Simulation summary

Formula	Space group	Case	measured	Theory	Result
Ru₃Si	No. 123	-	-	r²SCAN	mass density 10.59 g/cc; energy relative to competing phases 77 meV per atom; cohesive energy 6.13 eV per atom; density of states at the Fermi level 0.61 per eV per atom
ScPd2Sn2	Pmmn	(103) surface	-	r²SCAN	surface energy γ 1.10 J m-2
TiTe	P63/mmc	-	volume 20.34 Å³/atom (diffraction)	r²SCAN	cell volume per atom 23.2 Å³ per atom
Gd₂MgO₄	No. 62	-	-	r²SCAN	K_0 86 GPa